crystal, symmetry, system, method, remark, result, experiment
chalcopyrite AgAlSe2, -, -, DFT-r2SCAN, -, volume 24.6 Å³ per atom, volume 23.83 Å³/atom (diffraction)
tetragonal AgCuAl2S4, "I-4, #82", -, the Bethe-Salpeter equation for an X-ray absorption spectrum (on r2SCAN's bands), -, σ_abs at the first S K-edge XAS peak (BSE) 0.28 Mb, -
tetragonal CuGa2AsTe2, "I-4m2, #119", -, TASK, -, "computed E_g,dir^TASK − E_g,fund^TASK 0.00 eV", -
orthorhombic Ba5Ta2O10, "Cmc21, #36", -, r2SCANh, -, enthalpy of formation -3.18 eV per atom, -
ZnSb2O4, P42/mbc, -, DFT-r2SCAN, -, volume 15.6 Å³ per atom, volume 15.28 Å³/atom (diffraction)
cubic In5Se8(210) surface, "F-43m, #216", -, r2SCAN+rVV10, perhaps lowered by a distortion, γ_surf 0.30 J m-2, -
NbGeH, P-6m2, (21-31) surface, DFT-r2SCAN, -, γ_surf 1.98 J m-2, -
rhombohedral Co2CuSi4, "R-3m, #166", -, DFT-r2SCAN, -, volume 11.8 Å³ per atom, -
Mg2Sn2AsP3, C2, -, DD-r2SCANH with spin-orbit coupling, -, computed E_gap 2.13 eV, -
trigonal Rb2BaO2, "P-3m1, #164", -, r2SCAN+rVV10, -, volumetric mass density 4.67 g cm⁻³; ΔE vs. competing phases 48 meV atom⁻¹; E_coh per atom 3.68 eV per atom, -
Sc4Bi3Se, R-3m, spin-orbit: if heavy, "the bands' velocities (r2SCAN, with PBEsol's spin-orbit correction)", -, "plasma energy ħω_p calculated with r2SCAN, including any SOC shift 2.58 eV", -
černýite (Cu2CdSnS4), -, -, DFT-HSE06, -, computed E_gap 1.19 eV, band gap 1.38 eV (tetragonal)